Simulation summary

[r²SCAN] Ni2In-type SrF2: ΔE vs. fluorite phase = 139.1 meV per atom
[SevenNet-0 (machine-learned potential)] MnInAl2 (I4/mmm, #139) (remark: without LO-TO splitting): ω_max(Γ) = 249 1/cm
[SOGGA] CrC (Fm-3m, #225), biaxial ε∥ = +1.6%, (110) plane: volume per atom = 8.3 Å³ per atom
[LDA] KRhSe2 (R-3m, #166): calculated minimum direct band gap = 0.873 eV
[PBEsol] A15 V3Ge: electronic density of states near the Fermi level (within about 0.4 eV) = 1.276 states/eV per atom, Γ-point frequency of the computational cell's topmost phonon branch = 278.9 1/cm
[r²SCAN] Hf2CoP (Amm2, #38): volume per atom = 15.9 Å³ per atom
[r²SCAN] Y2PdCdAl4 (Amm2, #38): ΔHf = -0.59 eV/atom
[r²SCAN] Cs3Ag2Br (P4/mmm, #123), lattice parameters set to Cs3Ag2I values: calculated band gap = 0.57 eV
[vdW-DF-C09] CaLaPtCu (P3m1, #156): ΔHf = -0.50 eV/atom
[PET-MAD-S 1.6 (machine-learned potential)] In4LaY (F-43m): lowest optical phonon frequency at Γ (imaginary shown as negative) = 52.02 1/cm
[LDA] Ti3S4Se2 (P3m1), on the lattice of Ge3S4Se2: electronic density of states near the Fermi level (within about 0.2 eV) = 0.239 states/eV per atom
[PBEsol] BaMnSO (P21/m), +1% biaxial strain in the (010) plane (remark: doubtful: it relaxed to a cell whose proportions differ from the given one's by over 8%): volume per atom = 19.3 Å³ per atom
[PBEsol] NbAg2Au2 (Cm, #8): volume per atom = 16.8 Å³ per atom
[r2SCAN+D3(BJ)] ThOHCl (R-3m, #166): ΔHf = -2.62 eV/atom
[r²SCAN] Co4Mn3NiB4 (Amm2) (remark: doubtful): electronic density of states near the Fermi level (within about 0.4 eV) = 0.419 states/eV per atom, spin polarisation near the Fermi level = 6.49 %, Γ-point frequency of the computational cell's topmost phonon branch = 575.0 1/cm, largest local magnetic moment (spin contribution) = 3.034 μ_B, E_mix (ref. CoNiB and CoMnB, both Fmmm) = -48.43 meV per atom
[OFR2] BaGa3Al (I4mm, #107): volume per atom = 22.1 Å³ per atom
[HSE06] Ti2HfIn (Cmmm, #65): calculated band gap = 0.00 eV
[vdW-DF3-opt1] Li3VS3Se (R3m, #160): me* = 2.02 mₑ
[PET-OMAD-S (machine-learned potential)] ZrNH (F-43m, #216): Hill-averaged shear modulus GH = 107.5 GPa, E_Hill = 272.7 GPa, elastic constant C11 = 346.3 GPa, elastic constant C12 = 121.2 GPa, elastic constant C44 = 104.3 GPa, Poisson's ratio (Hill) = 0.268
[PBEsol] BaAl2O4 (Ama2, #40), biaxial ε∥ = +1%, (001) plane: E(ε) − E(0) = 1.654 meV per atom, average in-plane normal stress (+ tensile, − compressive) = 1.787 GPa
[PBEsol] anticotunnite Li2O, [100] axis strained uniaxially by +0.8%: volume per atom = 7.7 Å³ per atom; vs lab value: unstrained Li2O (Fm-3m): volume 8.23 Å³/atom (diffraction)
[TM] beta-Sn, [100] axis strained uniaxially by -3.6% (remark: doubtful): E(ε) − E(0) = -0.762 meV per atom
[HSE06] Ba2InAl3 (Cm): volume per atom = 28.4 Å³ per atom
[PBEsol] LaIn2Al2 (I4/mmm) (remark: without LO-TO splitting): ω_max(Γ) = 248 1/cm
[PBEsol] AlSb (P63/mmc, #194): ΔHf = 0.01 eV/atom; vs lab value: AlSb (zincblende, F-43m): formation enthalpy -50.2 kJ/mol, or -0.26 eV/atom (300 K)
[r²SCAN] CuBC4N4 (P-43m, #215) (remark: without LO-TO splitting): ω_max(Γ) = 2344 1/cm
[HSE06] Li2MgPbSe3S (P1, #1): ΔHf = -0.96 eV/atom
[rVV10] Nb2TiSnS8 (P-1), -1.5% uniaxial strain along [001] (remark: without LO-TO splitting): ω_max(Γ) = 325 1/cm
[PBEsol] Ca2MgPd2 (Immm, #71), biaxial ε∥ = +1.6%, (001) plane (remark: without LO-TO splitting): ω_max(Γ) = 268 1/cm
[PBEsol] ordered Ge2.5Si0.5N4 (F-43m, #216), biaxial ε∥ = +1.5%, (111) plane (remark: without LO-TO splitting): ω_max(Γ) = 823 1/cm
[SG4] AlB3P3As (Pm, #6): Hill-averaged shear modulus GH = 86.80 GPa, E_Hill = 213.6 GPa, Poisson's ratio (Hill) = 0.230, Vickers hardness predicted by an empirical model = 13.11 GPa, speed of sound (longitudinal, polycrystalline) = 8.576 km/s, polycrystalline shear wave velocity = 5.076 km/s
[HSEsol] TaNbCu3Al3 (P4mm, #99), biaxial ε∥ = -1.5%, (001) plane: calculated band gap = 0.00 eV